DFT results

crystal	symmetry	system	functional	remark	result	measured
dhcp Pd	-	-	DFT-PBE	-	density of states within about 0.2 eV of the Fermi level 2.275 states/eV per atom; mean Fermi velocity 2.237 10⁵ m/s	-
hexagonal Si	P63/mmc	-	DFT (LDA)	-	density of states within about 0.2 eV of the Fermi level 0.401 states/eV per atom	-
monoclinic PdCoSi2	P21	-	PW91	-	density of states within about 0.2 eV of the Fermi level 0.422 states/eV per atom	-
Sn5Ge4Si	R3m	-	DFT-PBEsol	doubtful	density of states within about 0.2 eV of the Fermi level 0.079 states/eV per atom	-
orthorhombic In2BSb3	Imm2	[001] axis strained uniaxially by -1.2%	PBE+D3(BJ)	-	density of states within about 0.2 eV of the Fermi level 0.082 states/eV per atom; energy relative to the unstrained cell 0.695 meV/atom; uniaxial stress, positive in tension -0.670 GPa	-
monoclinic SnInAu4	C2	biaxially strained by +1.6% in the (001) plane, cell otherwise fixed	DFT-PBEsol	-	density of states within about 0.2 eV of the Fermi level 0.326 states/eV per atom; energy relative to the unstrained cell 7.991 meV/atom; mean in-plane stress, positive in tension 4.111 GPa	-
hexagonal CoS	P63/mmc	at 2 GPa	DFT-PBE	-	density of states within about 0.2 eV of the Fermi level 0.793 states/eV per atom	-
1T-NbSe2	-	biaxially strained by -3% in the (0001) plane, cell otherwise fixed	DFT (LDA)	-	density of states within about 0.2 eV of the Fermi level 0.514 states/eV per atom; mean Fermi velocity 5.662 10⁵ m/s	-
half-Heusler ZnNiSb	-	[111] axis strained uniaxially by +0.5%	DFT (LDA)	-	density of states within about 0.2 eV of the Fermi level 0.373 states/eV per atom; mean Fermi velocity 8.476 10⁵ m/s	-
TaSiCSn	Pmm2	-2.4% biaxial strain in the (001) plane	DFT-r2SCAN	-	density of states within about 0.2 eV of the Fermi level 0.425 states/eV per atom; mean Fermi velocity 4.884 10⁵ m/s	-
Mg3Cu5	C222	+2% uniaxial strain along [001]	DFT-PBEsol	-	density of states within about 0.2 eV of the Fermi level 0.310 states/eV per atom; energy relative to the unstrained cell 1.140 meV/atom; uniaxial stress, positive in tension 1.518 GPa	-
trigonal PtPdSe2	P-3m1	-	DFT-PBEsol	-	density of states within about 0.2 eV of the Fermi level 0.509 states/eV per atom; shear modulus (Hill average) 9.79 GPa; Young's modulus (Hill average) 28.69 GPa; elastic constant C11 152.5 GPa; elastic constant C12 140.1 GPa; elastic constant C13 112.7 GPa	-
TiAs	P63/mmc	-1% uniaxial strain along [1-100]	LDA+SOC	-	density of states within about 0.2 eV of the Fermi level 0.469 states/eV per atom	-
TaMoSe3Te	P3m1	-	rev-vdW-DF2	-	density of states within about 0.2 eV of the Fermi level 0.592 states/eV per atom	-
CuAu-type PtNi	-	-	DFT (LDA)	-	density of states within about 0.2 eV of the Fermi level 1.732 states/eV per atom; mean Fermi velocity 2.961 10⁵ m/s; spin polarisation near the Fermi level -39.51 %; largest spin moment on one atom 0.639 μB	Ni0.5Pt0.5 (alloy, Fm-3m): ordered moment = 0.28 μB (for Ni, magnetic diffuse neutron scattering)
tetragonal SnRu2SrO6	P4/mmm	at 8 GPa	DFT-r2SCAN	-	density of states within about 0.2 eV of the Fermi level 0.851 states/eV per atom	-
YGa3	Pm-3m	-	rev-vdW-DF2	-	density of states within about 0.2 eV of the Fermi level 0.402 states/eV per atom; shear modulus (Hill average) 39.02 GPa; Young's modulus (Hill average) 98.64 GPa; elastic constant C11 120.2 GPa; elastic constant C12 44.33 GPa; elastic constant C44 39.75 GPa	-
B2 AlFe	-	(001) in-plane biaxial strain of +2.4%	DFT-PBEsol	-	density of states within about 0.2 eV of the Fermi level 1.108 states/eV per atom; mean Fermi velocity 3.005 10⁵ m/s; spin polarisation near the Fermi level -75.92 %; largest spin moment on one atom 0.764 μB; energy relative to the unstrained cell 10.74 meV/atom; mean in-plane stress, positive in tension 5.796 GPa	unstrained AlFe (Pm-3m): ordered moment = 0 μB (for Fe)
cubic CoBe	Pm-3m	-	DFT-PBEsol	-	density of states within about 0.2 eV of the Fermi level 0.900 states/eV per atom; mean Fermi velocity 3.629 10⁵ m/s; spin polarisation near the Fermi level -54.02 %; largest spin moment on one atom 0.407 μB; Drude plasma energy (mean over directions) 7.176 eV; resistivity times mean free path, ρλ (mean over directions) 4.740 10⁻¹⁶ Ω m²	-
tetragonal In	I4/mmm	-	PBE+rVV10L	-	density of states within about 0.2 eV of the Fermi level 0.439 states/eV per atom; mean Fermi velocity 15.35 10⁵ m/s	-
Ni2Sn	P63/mmc	at 10 GPa	DFT (LDA)	-	density of states within about 0.2 eV of the Fermi level 0.573 states/eV per atom	-
B1 YAs	-	-	DFT-PBEsol	-	density of states within about 0.2 eV of the Fermi level 0.118 states/eV per atom; shear modulus (Hill average) 53.85 GPa; Young's modulus (Hill average) 132.7 GPa; elastic constant C11 200.3 GPa; elastic constant C12 23.94 GPa; elastic constant C44 38.26 GPa	-
tetragonal CuNi3	I4/mmm	[110] axis strained uniaxially by +3%	DFT-PBEsol	-	density of states within about 0.2 eV of the Fermi level 1.251 states/eV per atom; mean Fermi velocity 2.144 10⁵ m/s; spin polarisation near the Fermi level -69.98 %; largest spin moment on one atom 0.606 μB	-
cubic MoBaO3	-	-	MS2	-	density of states within about 0.2 eV of the Fermi level 0.383 states/eV per atom	-